| Formula | Space group | Functional | Remark | Volume [Å³/atom] | measured |
|---|---|---|---|---|---|
| MgZnO2 | Pmc21, No. 26 | DFT (PBEsol) | - | 12 | - |
| gold | Im-3m, No. 229 | DFT (PBE) | doubtful | 18 | Au (Fm-3m): volume = 16.96 Å³/atom (diffraction) |